AgCu2 in P4/nmm, tetragonal
functional: DFT-r2SCAN
near-Fermi-level density of states (DOS, window half-width ≈ 0.2 eV): 0.288 states/eV per atom
Drude plasma energy ħω_p averaged over directions: 8.176 eV
Drude plasma frequency for light polarized in the basal plane: 8.070 eV
bare c-axis plasma frequency ωp,c: 8.383 eV
direction-averaged resistivity scaling figure of merit (ρ0λ): 8.399 10⁻¹⁶ Ω m²
basal-plane resistivity scaling figure of merit (ρ0λ): 8.657 10⁻¹⁶ Ω m²

PdNiTi2 in P4mm, tetragonal
functional: EAM (force field)
remark: doubtful: it relaxed to a cell whose proportions differ from the given one's by over 8%
G_VRH: 30.94 GPa
Hill-averaged Young's modulus: 85.74 GPa
second-order elastic constant C11: 136.1 GPa
second-order elastic constant C12: 112.9 GPa
second-order elastic constant C13: 123.8 GPa
second-order elastic constant C33: 134.8 GPa

rutile HfO2 in P4_2/mnm, tetragonal
functional: PBEsol0
volume: 12 Å³ per atom
observed: HfO2 (P21/c): volume 11.53 Å³/atom (diffraction)

MnZr3O in Pm-3m, cubic
functional: HISS
volume: 18 Å³ per atom

TiCdSeO6 in P312, trigonal, lattice fixed to that of CdTiTeO6
functional: PET-OMAD-S+D3(BJ) (machine-learned potential)
remark: without LO-TO splitting
maximum zone-center phonon frequency (no LO-TO splitting): 636 cm^-1

beta-TeO3, -3% (0001) biaxial strain
functional: DFT (LDA)
total energy per atom referenced to zero strain: 10.07 meV atom⁻¹
average in-plane normal stress (+ tensile, − compressive): -5.107 GPa

Co2TiGe in Fm-3m, cubic
functional: PET-OMat-S (machine-learned potential)
softest optical mode frequency at q = 0 (negative if unstable): 191.2 cm^-1

HfGa2ZnN4 in I-42m, tetragonal
functional: DFT-PBEsol
remark: doubtful: two programs disagree under PBEsol
hole eff. mass (directional harmonic avg.): 1.276 m0

Sc4AsSbBi2 in P2/m, monoclinic
functional: TM
near-Fermi-level density of states (DOS, window half-width ≈ 0.2 eV): 0.201 states/eV per atom

Ga3Ca in Pm-3m, cubic
functional: MACE-MPA-0 (machine-learned potential)
bulk modulus B: 40 GPa

NbCrN in P4/nmm
functional: DFT-r2SCAN
volume: 11 Å³ per atom
observed: volume 11.36 Å³/atom (diffraction)

TaPd2 in Immm, -1.5% uniaxial strain along [001]
functional: DFT-PBEsol
remark: without LO-TO splitting
maximum zone-center phonon frequency (no LO-TO splitting): 216 cm^-1

Li5AgCu4 in Cmmm
functional: HISS
near-Fermi-level density of states (DOS, window half-width ≈ 0.2 eV): 0.260 states/eV per atom

NbMo3 in Immm
functional: DFT (LDA)
computed band gap Eg: 0.0 eV

YFe2Si2 in I4/mmm
functional: vdW-DF3-opt2
near-Fermi-level density of states (DOS, window half-width ≈ 0.2 eV): 0.929 states/eV per atom

Pb5Sn2Si in P3m1, trigonal
functional: MS2
near-Fermi-level density of states (DOS, window half-width ≈ 0.2 eV): 0.253 states/eV per atom

AlCu2Sr in R-3m, rhombohedral
functional: DFT-PBEsol
near-Fermi-level density of states (DOS, window half-width ≈ 0.2 eV): 0.474 states/eV per atom
⟨vF⟩: 6.386 10⁵ m/s
G_VRH: 29.86 GPa
Hill-averaged Young's modulus: 76.52 GPa
second-order elastic constant C11: 147.8 GPa
second-order elastic constant C12: 48.90 GPa

SnAl2ZnAs4 in I-42m, tetragonal
functional: DFT (LDA)
computed lowest direct band-gap energy E_dir: 0.784 eV

CdBaCO3F2 in P6_3/m, hexagonal
functional: r²SCAN+D4
ΔEf: -2.5 eV per atom

AlWNbTi in I4/mmm, tetragonal
functional: DFT-r2SCAN
near-Fermi-level density of states (DOS, window half-width ≈ 0.4 eV): 0.558 states/eV per atom
highest Γ-point phonon frequency of the simulation cell: 341.5 cm^-1
enthalpy of mixing ΔH_mix from the P4/mmm end members Ti2WAl and Nb2WAl: -24.21 meV atom⁻¹

NbFeO4 in F222, orthorhombic
functional: DFT-PBEsol
total magnetic moment per atom: 0.0 μ_B/atom

TaHf3C2N2 in P4/mmm, tetragonal
functional: WC+SOC
near-Fermi-level density of states (DOS, window half-width ≈ 0.2 eV): 0.291 states/eV per atom

ordered Si0.5Ge0.5C in P-4m2, tetragonal
functional: B1WC
remark: doubtful: it includes the strain energy of another functional's geometry
enthalpy of mixing ΔH_mix from the F-43m end members SiC and GeC: 6.260 meV atom⁻¹

Al2Ni3ZnTi2 in P-4m2, tetragonal
functional: MACE-MPA-0 (machine-learned potential)
ΔEf: -0.5 eV per atom